Calculated properties

At the PBEsol level, Ba3CdF8 [Pm] shows an energy of formation of -3.39 eV per atom.
According to WC, CoBC [P-6m2] (at 3 GPa) has a density of states within about 0.2 eV of the Fermi level of 1.015 states/eV per atom, a mean Fermi velocity of 1.948 10⁵ m/s, a spin polarisation near the Fermi level of -85.68 % and a largest spin moment on one atom of 1.529 μB.
Experimentally, Pd2Si (P-62m) has a = 6.49, c = 3.43 Å (C22) and a density of 9.589 g/cm³ (Fe2P type, X-ray density). According to LDA, hexagonal Pd2Si has a lattice constant a of 6.415 Å, a lattice constant c of 3.424 Å, a density of 9.836 g/cm³, a mean distance to the nearest neighbour of 2.434 Å, a shortest distance from Si to its first shell of neighbours of 2.386 Å and a longest distance from Si to its first shell of neighbours of 2.613 Å.
According to rigid-ion Morse (force field), alpha-quartz SiO2 has an energy relative to the Cmce structure of -97.45 meV/atom.
At the r2SCAN+rVV10 level, PbCdS2 [Cm] (at 0.5 GPa) shows a volume of 23.4 Å³ per atom.
At the PBE level, Tl3NbSe4 [I-43m] shows a volume of 32.3 Å³ per atom.
Measurements on KMnF3 (perovskite, Pm-3m) find a = 4.19 Å (298 K, cubic or pseudocubic cell) and a density of 3.42 g/cm³. At the PBEsol level, cubic perovskite KMnF3 (spins ferromagnetic) shows a lattice constant a of 4.177 Å, a density of 3.442 g/cm³ and a mean distance to the nearest neighbour of 2.261 Å.
In experiments on unstrained Mo2N (I41/amd), the volume is 11.76 Å³/atom (diffraction). At the CHGNet 0.3.0 (machine-learned potential) level, Mo2N [I41/amd] (+2.4% biaxial strain in the (001) plane) shows a volume of 12.3 Å³ per atom.